Simulation summary

1T-HfSe2 (P-3m1) (+1.5% biaxial strain in the (0001) plane) was studied in rev-vdW-DF2 (remark: without LO-TO splitting), where its highest Γ-point phonon frequency equals 209 cm-1.
Within DFT (PBEsol), hcp Y (P63/mmc) (-1.2% biaxial strain in the (0001) plane) (remark: without LO-TO splitting) is found to have a highest Γ-point phonon frequency of 146 cm-1.
Al5GaP6 (P31m) (+1.6% biaxial strain in the (0001) plane) was studied in DFT (PBE) (remark: without LO-TO splitting), where its highest Γ-point phonon frequency equals 411 cm-1.
SiGe (P21/m) (+2.4% biaxial strain in the (001) plane, other dimensions held) was studied in GFN1-xTB (tight binding) (remark: without LO-TO splitting), where its highest Γ-point phonon frequency equals 382 cm-1. When Si0.5Ge0.5 (diamond-type random alloy, Fd-3m) is measured, the highest zone-centre phonon is 490 cm⁻¹ (film, 300 K, Raman scattering).